First-principles data

Task: estimate the r²SCAN result for BaHTeI in P6₃mc, no. 186.
Answer: theoretical band-gap energy 2.7 eV

Q: What does OFR2 give for TaNbNi₃ in P4mm, no. 99?
A: The theoretical band-gap energy is 0.0 eV.

Q: What does N12-SX give for Mg₂AgO₆I in R3, no. 146 (R3 ordered phase, 88% dissimilar pairs)?
A: The theoretical band-gap energy is 1.8 eV.

Q: What does HSE06+D3 give for Al₂TeS₄ in C2/m, no. 12 ([010]–[100] shear strain: +3%)?
A: The theoretical band-gap energy is 2.5 eV.

Task: estimate the r²SCAN result for YAgCuZn in F4̄3m, no. 216.
Answer: theoretical band-gap energy 0.0 eV

Q: What does HSE06 give for Rh₂Al₂Si in P3̄m1, no. 164?
A: The theoretical band-gap energy is 0.0 eV.

Task: estimate the HSE06 result for InAl₄P₄Sb in R3m, no. 160 (+3% biaxial strain parallel to (0001), zero out-of-plane strain).
Answer: theoretical band-gap energy 1.2 eV

Task: estimate the HSE06 result for Na₂H₄ScO₄Cl in P4/nmm, no. 129 (constrained to the Na₂H₄AlO₄Cl lattice).
Answer: theoretical band-gap energy 6.5 eV

Q: What does HSE06 give for alpha′-Ag₃In (+2.4% [110] uniaxial strain, lateral dimensions fixed)?
A: The theoretical band-gap energy is 0.0 eV.

Q: What does PBEsol give for Sr₂CuO₂I in R3̄m, no. 166 (biaxially strained by -0.8% in the (0001) plane)?
A: The theoretical band-gap energy is 2.5 eV.

Q: What does rSCAN give for Cs₂LiRhF₆ in Fm3̄m, no. 225 (constrained to the Rb₂LiRhF₆ lattice)?
A: The theoretical band-gap energy is 2.4 eV.

Task: estimate the r²SCAN+rVV10 result for Sc₂GeO₅ in C2/c, no. 15 (+2% [010] uniaxial strain, lateral dimensions fixed).
Answer: theoretical band-gap energy 4.8 eV

Q: What does HSE06 give for Ir₇Pb in Fm3̄m, no. 225?
A: The theoretical band-gap energy is 0.0 eV.

Q: What does HSE06 give for CdAg₄As₂ in R3̄m, no. 166?
A: The theoretical band-gap energy is 0.0 eV.

Q: What does PBEsol give for MnAgIn₂Te₄ in I4̄2m, no. 121 (biaxially strained by +1.5% in the (001) plane)?
A: The theoretical band-gap energy is 0.0 eV.

Q: What does PBEsol+D3(BJ) give for SiCl3 in R-3 (-2.4% biaxial strain in the (0001) plane)?
A: The theoretical band-gap energy is 5.0 eV.

Q: What does HSE06+D3 give for C₄H₅NO₄S in P1̄, no. 2 (biaxially strained by +3% in the (001) plane)?
A: The theoretical band-gap energy is 5.0 eV.

Q: What does HSE06 give for PbHgSe₂ in Pnma, no. 62?
A: The theoretical band-gap energy is 1.3 eV.

Q: What does HSE06 give for AgCuZn₄ in C2/m, no. 12 (biaxially strained by -4.5% in the (100) plane) (remark: doubtful: it relaxed to a cell whose proportions differ from the given one's by over 8%)?
A: The theoretical band-gap energy is 0.0 eV.

Q: What does BLYP give for Sr₂CuO₃ in Immm, no. 71 (biaxially strained by -1.5% in the (100) plane)?
A: The theoretical band-gap energy is 0.0 eV.
When unstrained Sr2CuO3 (single-chain cuprate, Immm) is measured, the band gap is 1.5 eV.

Task: estimate the GW (G0W0 from r²SCAN) result for C₈H₄N₂ in P2₁/c, no. 14.
Answer: theoretical band-gap energy 5.9 eV

Task: estimate the r²SCAN result for Hg₄Zn₄SeSTe₆ in P1, no. 1 (+3.6% biaxial strain parallel to (001), zero out-of-plane strain) (remark: doubtful: the gap is so narrow that the bands may be crossed or inverted).
Answer: theoretical band-gap energy 0.0 eV

Task: estimate the PBE0 result for C30H12O4 in P-1.
Answer: theoretical band-gap energy 2.6 eV
Experimentally, C30H12O4 (P-1) has an optical gap of 2.2 eV (film, UV-vis absorption onset).

Task: estimate the r²SCAN+D3(BJ) result for InSbTe3 in Cm.
Answer: theoretical band-gap energy 0.0 eV